At the PBE+U level, V3MnP4O16 [Pm] shows an a of 4.972 Å, a length of lattice vector b of 5.916 Å, a unit-cell edge length c of 10.09 Å and a lattice angle β of the conventional cell of 90.00 degrees.
In experiments on In3Y (Pm-3m), the volume is 24.33 Å³/atom (diffraction). At the PET-OMAD-S (machine-learned potential) level, AuCu3-type In3Y shows a volume per atom of 24 Å3/atom.
According to DFT (PBE), orthorhombic CrN4Nb2W [Amm2, #38] (+2% biaxial strain parallel to (001), zero out-of-plane strain) has an electronic density of states near the Fermi level (within about 0.2 eV) of 0.374 states/eV per atom, a spin polarisation near the Fermi level of 70.58 % and a maximum local spin moment of 1.858 Bohr magnetons.
According to DFT (PBEsol), AlB2-type B2Nb [P6/mmm, #191] (under uniaxial strain of -2% in the [0001] direction) (remark: without LO-TO splitting) has a highest Γ-point phonon frequency of 791 1/cm.
At the DFT (PBEsol) level, C15 V2Zr ((001)-plane biaxial strain: -2.4%) (remark: without LO-TO splitting) shows a highest Γ-point phonon frequency of 270 1/cm.
At the DFT (PBEsol) level, B6P [R-3m] shows a volume per atom of 9 Å3/atom.
At the DFT (r2SCAN) level, orthorhombic Ga2LaPb2Zr [Amm2, #38] shows a calculated energy band gap of 0.0 eV.
At the DFT (PBE) level, tetragonal ordered Hf0.4Zr0.6O2 [I4/mmm, #139] ((001)-plane biaxial strain: +1%) shows a hole eff. mass (directional harmonic avg.) of 0.711 m₀, a strain energy of 3.747 meV/atom and an average in-plane normal stress (+ tensile, − compressive) of 5.776 GPa.
At the DFT (PBEsol) level, cubic Ba2O6TiZr [Fm-3m, #225] shows a formation energy per atom of -3.3 eV/atom.
According to DFT (PBEsol), orthorhombic AuCoNbY [Amm2, #38] (at 6 GPa) (remark: doubtful: the average over energy may be far from the value at the Fermi level itself, and can even change the other way) has an electronic density of states near the Fermi level (within about 0.2 eV) of 0.529 states/eV per atom.
At the PBE+D3 level, rhombohedral GaInSSe [R3m, #160] shows a hole eff. mass (directional harmonic avg.) of 0.280 m₀.
At the DFT (PBE) level, PbSnP2 [R3m] shows a volume per atom of 33 Å3/atom.
At the DFT (PBEsol) level, monoclinic GaInS6Sc2 [Cm, #8] ((001)-plane biaxial strain: +2%) shows a hole eff. mass (directional harmonic avg.) of 0.717 m₀, a strain energy of 4.149 meV/atom and an average in-plane normal stress (+ tensile, − compressive) of 1.620 GPa.
At the Stillinger-Weber (force field) level, rhombohedral ordered HgS0.5Te0.5 [R3m, #160] (in the Cd2STe lattice) shows a Voigt–Reuss–Hill shear modulus of 16.26 GPa, an E_VRH of 44.04 GPa, an elastic stiffness c11 of 70.63 GPa, an elastic stiffness c12 of 39.02 GPa, an elastic stiffness c13 of 38.30 GPa and an elastic stiffness c33 of 82.00 GPa.
At the PET-OMAD-S+D3(BJ) (machine-learned potential) level, MgZnSnSe4 [Aem2] shows a Voigt–Reuss–Hill shear modulus of 15.94 GPa, an E_VRH of 41.34 GPa, an ω_max(Γ) of the simulation cell of 311.4 1/cm, a ΔE vs. I-4 order of -0.888 meV/atom, a Voigt-Reuss-Hill Poisson ratio ν_VRH of 0.297 and a longitudinal sound velocity v_l (polycrystalline) of 3.315 km s⁻¹.
At the PBE+D3(BJ) level, monoclinic ordered Ga0.75Al0.25N [Pm, #6] ((001)-plane biaxial strain: -1.5%) shows a hole eff. mass (directional harmonic avg.) of 0.536 m₀.
At the SevenNet-0 (machine-learned potential) level, orthorhombic C2Ge2PbZr3 [Cmm2, #35] (remark: doubtful: it relaxed to a cell whose proportions differ from the given one's by over 8%) shows a volume per atom of 22 Å3/atom.
At the PET-OMat-S+D3(BJ) (machine-learned potential) level, HfZr3O8 [Amm2] (-1.5% biaxial strain in the (001) plane, other dimensions held) shows a strain energy of 9.498 meV/atom and an average in-plane normal stress (+ tensile, − compressive) of -9.310 GPa.
According to r²SCAN+rVV10, tetragonal CoFe2Pd5 [P4/mmm, #123] has a maximum local spin moment of 3.393 Bohr magnetons.
According to DFT (PBEsol), orthorhombic BrClCsIPb [Pmmm, #47] has an a of 5.604 Å, a length of lattice vector b of 5.903 Å, a unit-cell edge length c of 6.296 Å, a volumetric mass density of 4.643 g cm⁻³, a mean NN distance of 3.155 Å and a shortest bond length from Cl to its first coordination sphere of 2.802 Å.
At the MACE-MPA-0 (machine-learned potential) level, CoNiCuIn [F-43m] shows a min. optical phonon freq. at Γ (imag. as negative) of 106.4 1/cm.
Experimentally, ZrO2 (monoclinic, P21/c) has a formation enthalpy of -262.3 kcal/mol, or -3.791 eV/atom (298 K). At the DFT (PBEsol) level, ZrO2 [P42/nmc] shows a formation energy per atom of -3.5 eV/atom.
When CaF2 (Fm-3m) is measured, the band gap is 12.0 eV. According to SCAN, cubic CaF2 [Fm-3m, #225] has a calculated energy band gap of 8.0 eV.
According to DFT (LDA), SrSiP2 [P3m1] has a formation energy per atom of -0.2 eV/atom.